First-principles data

We ran PBE on Co4S5F3 (Imm2) and found that its V/N is 14.1 Å³/atom.
When AgCuHgI4 (P222, No. 16) is calculated with PBE, the V/N is 37.9 Å³/atom.
When CuHgI4 (P-4m2, No. 115) is calculated with PBE+D3(BJ), the V/N is 35.7 Å³/atom.
When SnGeBi2Sb2Te8 (P2) is calculated with MACE-MPA-0 (machine-learned potential), the V/N is 34.9 Å³/atom.
When LuFeO3 (P63cm) (-2.4% uniaxial strain along [0001]) is calculated with PBE, the V/N is 12.0 Å³/atom. In experiments on unstrained LuFeO3 (Pnma), the volume is 10.94 Å³/atom (diffraction).
When CoNi2Cu (Cmmm, No. 65) is calculated with PBE, the V/N is 11.1 Å³/atom.
When TiMoS4 (P-6m2, No. 187) is calculated with vdW-DF2, the V/N is 20.6 Å³/atom.
When AsTe (Fm-3m, No. 225) is calculated with PBE, the V/N is 26.2 Å³/atom.
When RuCoNi2Si8 (Cmmm, No. 65) ((001) plane strained biaxially by +0.75%) is calculated with PBE, the V/N is 13.7 Å³/atom.
When K2In2IClBr2 (P4mm, No. 99) is calculated with PET-OMat-S (machine-learned potential), the V/N is 35.9 Å³/atom.
We ran PBEsol on LaOs3Si2 (P6/mmm, No. 191) and found that its V/N is 16.6 Å³/atom.
We ran PET-MAD-S 1.6 (machine-learned potential) on HfNb2TiO8 (Pm, No. 6) and found that its V/N is 11.7 Å³/atom.
We ran PET-MAD-S 1.6 (machine-learned potential) on delta1-molybdenum mononitride (+2% [1-100] uniaxial strain) and found that its V/N is 10.2 Å³/atom. Measurements on unstrained MoN (P63mc) find a volume of 10.01 Å³/atom (diffraction).
When SnPbSi2Ge4 (I-4) is calculated with PET-OMat-S (machine-learned potential), the V/N is 26.2 Å³/atom.
We ran r²SCAN on Hf2VN3 (P-3m1, No. 164) ((11-20) plane strained biaxially by -2.4%) and found that its V/N is 10.4 Å³/atom.
When cubic LaFeO3 (Pm-3m) is calculated with r²SCAN (remark: doubtful), the V/N is 11.8 Å³/atom. Experimentally, LaFeO3 (Pnma) has a volume of 12.14 Å³/atom (275 K, diffraction).